Calculated properties

Ga6AsN5 (space group P31m), +1.2% biaxial strain in the (0001) plane; GFN1-xTB (tight binding); volume: 15 Å³ per atom
Sn2LaTaO6 (tin lanthanum tantalum oxide) (space group No. 25); SevenNet-0 (machine-learned potential); volume: 18 Å³ per atom
KLiBi2O6 (potassium lithium bismuth oxide) (space group No. 146); PBEsol+D3(BJ); volume: 14 Å³ per atom
CsCl-type RbI (space group Pm-3m), +1% biaxial strain in the (001) plane; DFT-r2SCAN; volume: 44 Å³ per atom [experiment: unstrained RbI (Fm-3m): volume = 49.21 Å³/atom (diffraction)]